At the DFT-PBEsol level, InGa2AlP4 [P3m1] shows a minimum optical phonon frequency ω_min at the Γ point (imaginary modes negative) of 50.91 cm-1.
According to HISS, AgZnVO4 [I-4] (remark: without LO-TO splitting) has a highest-frequency Γ mode without LO–TO splitting of 926 cm-1.
At the DFT-PBEsol level, hcp Rh shows a Θ_D (elastic) of 431.8 K. As measured, Rh (Fm-3m) has a Debye temperature of 528.6 K (polycrystal, calorimetric, adiabatic calorimetry at 1.4-4.2 K).
According to HSE06+D3(BJ), the aluminum carbide Al2C [P63/mmc] has a calculated bandgap energy of 0.38 eV.
According to DFT-r2SCAN, the zinc cadmium indium sulfide Zn3Cd2In2S8 [F222] (under biaxial strain of -1.2% in the (001) plane) has a V/N of 22.9 Å³/atom.
According to DFT-PBEsol, the hafnium zirconium sulfide Hf3ZrS8 [C2/m] has a V/N of 22.2 Å³/atom.
At the MACE-MPA-0 (machine-learned potential) level, AgLaCuGa2 intermetallic [I-4m2] shows a K_0 of 70 GPa.
According to DFT-HSE06, the magnesium zirconium nitride MgZrN2 [R-3m] (under biaxial strain of -2% in the (0001) plane) has a calculated bandgap energy of 1.83 eV.
At the DFT-r2SCAN level, Co4Si [I4/m] (-1.5% uniaxial strain along [001]) shows a cell length a of 5.516 angstrom, a unit cell dimension c of 3.542 angstrom, a D_calc of 8.128 g/cc, an avg. NN distance r_NN of 2.451 angstrom, a shortest Co nearest-neighbour distance of 2.451 angstrom and a first-shell Co bond distance (max.) of 2.497 angstrom.
At the AM05+SOC level, L12 CrNi3 [Pm-3m] (+2% uniaxial strain along [001], other dimensions held) shows a DOS within ~0.2 eV of E_F of 1.246 states/eV per atom, a maximum atom-resolved spin moment of 2.184 μB and a largest orbital moment magnitude on any atom of 0.017 μB.
According to DFT-r2SCAN, In4AsPSb2 [Cm] has a D_calc of 5.429 g/cc, an avg. NN distance r_NN of 2.652 angstrom, a cell length a of 14.70 angstrom, a unit-cell edge length b of 4.442 angstrom, a unit cell dimension c of 7.697 angstrom and a lattice angle β of the conventional cell of 100.1 °.
At the DFT-HSE06 level, BaRhPO6 [P312] (remark: without LO-TO splitting) shows a highest-frequency Γ mode without LO–TO splitting of 775 cm-1.
At the CAM-B3LYP level, BeZn3Te4 [P-43m] (+1.5% biaxial strain in the (001) plane) shows a calculated direct gap E_g,dir of 4.946 eV.
At the PBEsol+SOC level, CaAg2Sn3 [P6/mmm] (remark: doubtful: it includes the strain energy of another functional's geometry) shows an E_form of -0.16 eV atom⁻¹.
At the DFT-r2SCAN level, B1 Lu1 S3 [C2/m] shows a calculated bandgap energy of 1.77 eV.
According to SevenNet-l3i5 (machine-learned potential), Heusler TiPd2Sn has an E_form of -0.62 eV atom⁻¹.